Computed values

According to r2SCAN+rVV10, Bi2 Na1 [Fd$\bar{3}$m] has a formation energy of -0.1 eV per atom.

According to optB88-vdW, Cu3 Pt1 [P2/m] (remark: doubtful: it includes the strain energy of another functional's geometry) has a formation energy of -0.1 eV per atom. In experiments on Cu3 Pt1 (Pm-3m), the formation enthalpy is -43.19 kJ/mol (powder, direct synthesis calorimetry).

At the PBE+D3(BJ) level, Mo2 S8 Ta1 W1 [Pmm2] shows a formation energy of -1.0 eV per atom.

According to PBEsol, As2 Ga3 Sb1 [I$\bar{4}$m2] has a formation energy of -0.2 eV per atom.